{"compound": "α-BaZn2As2", "method": "DFT-PBE", "cell volume per atom [Å³/atom]": 23.7, "measured": "volume 23.19 Å³/atom (diffraction)"}
{"compound": "Al1 Li1 O4 Si1", "space_group": "I212121", "method": "DFT-r2SCAN", "cell volume per atom [Å³/atom]": 10.1, "measured": "Al1 Li1 O4 Si1 (Pna21): volume 11.54 Å³/atom (diffraction)"}
{"compound": "Ag1 F3 K1", "space_group": "Pnma", "method": "DFT-PBE", "cell volume per atom [Å³/atom]": 16.9, "measured": "volume 16.09 Å³/atom (293 K, diffraction)"}
{"compound": "Au1 F4 K1", "space_group": "Pm-3m", "method": "DFT-r2SCAN", "cell volume per atom [Å³/atom]": 23.4, "measured": "Au1 F4 K1 (I4/mcm): volume 17.01 Å³/atom (diffraction)"}
{"compound": "Li1 O2 W1", "space_group": "P-1", "method": "DFT-r2SCAN", "cell volume per atom [Å³/atom]": 9.3}
{"compound": "TlYTe2", "space_group": "P63/mmc", "method": "r2SCAN+rVV10", "cell volume per atom [Å³/atom]": 34.2}
{"compound": "As1 Nd1 Zr1", "space_group": "P4/nmm", "method": "r2SCAN+rVV10", "cell volume per atom [Å³/atom]": 23.7}
{"compound": "ThIn3", "space_group": "Pm-3m", "method": "DFT-r2SCAN", "cell volume per atom [Å³/atom]": 26.4, "measured": "volume 30.51 Å³/atom (diffraction)"}
{"compound": "Na3Mn2SbO6", "space_group": "C2/m", "method": "DFT-PBE", "cell volume per atom [Å³/atom]": 12.1, "measured": "volume 11.72 Å³/atom (298 K, diffraction)"}
{"compound": "Co1 O2", "space_group": "I41/amd", "method": "r2SCAN+U", "cell volume per atom [Å³/atom]": 10.2, "measured": "Co1 O2 (Cm): volume 10.12 Å³/atom (diffraction)"}
{"compound": "BaSrCu2O4", "space_group": "I4/mmm", "method": "DFT-PBE", "cell volume per atom [Å³/atom]": 14.6}
{"compound": "Ni3 Ta1", "space_group": "Pmma", "method": "DFT-r2SCAN", "cell volume per atom [Å³/atom]": 12.0, "measured": "Ni3 Ta1 (Pmmn): volume 12.22 Å³/atom (diffraction)"}
{"compound": "LaMgAl", "space_group": "Imma", "method": "DFT-r2SCAN", "cell volume per atom [Å³/atom]": 24.8}
{"compound": "Co1 Hf4 P1", "space_group": "Fdd2", "method": "DFT-r2SCAN", "cell volume per atom [Å³/atom]": 17.8}
{"compound": "Bi1 Ca1 Rb1", "space_group": "P4/nmm", "method": "DFT-PBE", "cell volume per atom [Å³/atom]": 43.8}
{"compound": "claudetite II (As2O3)", "method": "r2SCAN+D4", "cell volume per atom [Å³/atom]": 16.8, "measured": "volume 15.74 Å³/atom (diffraction)"}
{"compound": "Zn4CoO5", "space_group": "P3m1", "method": "r2SCAN+U", "cell volume per atom [Å³/atom]": 11.8}
{"compound": "Li2 Nd1 Si2", "space_group": "P4/mmm", "method": "DFT-PBE", "cell volume per atom [Å³/atom]": 19.5}
{"compound": "Li3 Rh1", "space_group": "Fm-3m", "method": "DFT-r2SCAN", "cell volume per atom [Å³/atom]": 13.3}
{"compound": "Bi2TcO5", "space_group": "C2/m", "method": "DFT-r2SCAN", "cell volume per atom [Å³/atom]": 14.7}
{"compound": "orthorhombic YNiO3", "method": "DFT-r2SCAN", "cell volume per atom [Å³/atom]": 10.5}
{"compound": "B1 F1 O1", "space_group": "Pca21", "method": "DFT-r2SCAN", "cell volume per atom [Å³/atom]": 9.6}
{"compound": "F6 Fe1 K2", "space_group": "Fm-3m", "method": "DFT-PBE", "cell volume per atom [Å³/atom]": 16.1}
{"compound": "La2 S1 Se2", "space_group": "Pnma", "method": "DFT-HSE06", "cell volume per atom [Å³/atom]": 27.0}